We ran MS1 on AlB$_3$P$_2$Sb$_2$ (space group Cmm2) (at p = 6 GPa) and found that its mean atomic volume is 16.2 Å^3/atom.
We ran PET-OMat-S+D3(BJ) (machine-learned potential) on MgCd2Hg2Te5 (space group R3m) (+2% biaxial strain in the (0001) plane) and found that its mean atomic volume is 35.3 Å^3/atom.
When Pb$_5$Si$_3$ (space group P-43m) is calculated with optB86b-vdW, the mean atomic volume is 33.5 Å^3/atom.
We ran GGA-PBEsol on CdLu$_2$SiO$_6$ (space group R-3) and found that its mean atomic volume is 11.5 Å^3/atom.
When NbMoSi$_4$ (space group C2/m) (at p = 6 GPa) is calculated with r²SCAN, the mean atomic volume is 13.6 Å^3/atom.
As measured, SnO2 (P42/mnm) at ambient pressure has a volume of 11.91 Å³/atom (diffraction). We ran PET-OMat-S (machine-learned potential) on tetragonal rutile SnO$_2$ (at p = 5 GPa) and found that its mean atomic volume is 12.3 Å^3/atom.
We ran r²SCAN on KCdAs (space group P4/nmm) and found that its mean atomic volume is 27.6 Å^3/atom.
When GaAl$_2$N$_3$ (space group Immm) ((010) biaxial strain, ε = +0.75%) is calculated with MACE-MPA-0 (machine-learned potential), the mean atomic volume is 8.9 Å^3/atom.
We ran GGA-PBEsol on PbSi$_3$CGe$_3$ (space group Amm2) ((010) biaxial strain, ε = +1.5%) and found that its mean atomic volume is 19.0 Å^3/atom.
Experimentally, AgSbF6 (Ia-3) at ambient pressure has a volume of 14.93 Å³/atom (diffraction). When AgSbF$_6$ (space group R-3) (at p = 3 GPa) is calculated with PBEsol+D3(BJ), the mean atomic volume is 13.1 Å^3/atom.
We ran optB88-vdW on LaNbS$_4$ (space group I4$_1$/a) and found that its mean atomic volume is 25.1 Å^3/atom.
We ran MACE-MPA-0 (machine-learned potential) on BaTa2O6 (space group P4/mmm) and found that its mean atomic volume is 14.6 Å^3/atom.
When SrRhGe$_3$ (space group I4mm) (at p = 10 GPa) is calculated with GGA-PBEsol, the mean atomic volume is 18.0 Å^3/atom.
We ran r²SCAN on Mn$_2$FeAl (space group P4/mmm) (remark: doubtful: it relaxed to a cell whose proportions differ from the given one's by over 8%) and found that its mean atomic volume is 13.4 Å^3/atom.
We ran SCAN+rVV10 on Hg$_2$STe (space group P-4m2) ((001) biaxial strain, ε = +3%) and found that its mean atomic volume is 29.8 Å^3/atom.
When Mg$_2$Hg$_2$SSe$_3$ (space group P3m1) is calculated with GGA-PBEsol, the mean atomic volume is 26.6 Å^3/atom.
When Sr$_2$ZrMnO$_6$ (space group Fm-3m) is calculated with MS-B86bl (remark: not the ground state), the mean atomic volume is 12.7 Å^3/atom.
We ran GGA-PBEsol on TaAsO5 (space group P4/nmm) (-3.6% uniaxial strain along [110]) and found that its mean atomic volume is 12.6 Å^3/atom.
When CrB (Cmcm) is measured, the volume is 8.55 Å³/atom (diffraction). We ran SCAN on orthorhombic CrB and found that its mean atomic volume is 8.2 Å^3/atom.
When BeAl$_2$Se$_4$ (space group I-4) is calculated with GGA-PBEsol, the mean atomic volume is 21.8 Å^3/atom.
We ran HSE on Au$_2$ZnSnS$_3$Se (space group P1) and found that its mean atomic volume is 24.3 Å^3/atom.
When PdCu$_6$Ge (space group P-6m2) is calculated with MACE-MPA-0 (machine-learned potential), the mean atomic volume is 12.9 Å^3/atom.
We ran GGA-PBEsol on SrOs$_2$O$_6$ (space group P-31m) ((0001) biaxial strain, ε = +0.5%) and found that its mean atomic volume is 13.8 Å^3/atom.
In the lab, CsGaS2 (C2/c) shows a volume of 30.83 Å³/atom (diffraction). When CsGaS2-mC16 (space group C2/c) is calculated with GGA-PBEsol, the mean atomic volume is 30.2 Å^3/atom.
When Cs2ZnGeCl6 (space group Fm-3m) is calculated with HSE, the mean atomic volume is 27.7 Å^3/atom.
When Cu$_2$CdSnSTe$_3$ (space group Cm) (at p = 1 GPa) is calculated with MACE-MPA-0 (machine-learned potential), the mean atomic volume is 28.0 Å^3/atom.
We ran revTPSS on Zn$_4$S$_2$SeTe (space group P3m1) and found that its mean atomic volume is 22.4 Å^3/atom.
We ran PET-OMat-S (machine-learned potential) on TaPt$_2$Ag (space group I4/mmm) and found that its mean atomic volume is 16.2 Å^3/atom.
When Mo$_3$AlGa$_2$Sb$_3$ (space group Fmm2) ((100) biaxial strain, ε = -0.8%) is calculated with HSE, the mean atomic volume is 16.7 Å^3/atom.
We ran WC on CsBrF$_2$ (space group Pnnm) and found that its mean atomic volume is 25.6 Å^3/atom.
We ran GGA-PBEsol on Mg$_3$Pd$_4$Zn$_2$ (space group P-3m1) and found that its mean atomic volume is 15.0 Å^3/atom.
We ran r²SCAN on Pb$_3$Sn$_3$S$_4$Se$_2$ (space group P3m1) and found that its mean atomic volume is 26.5 Å^3/atom.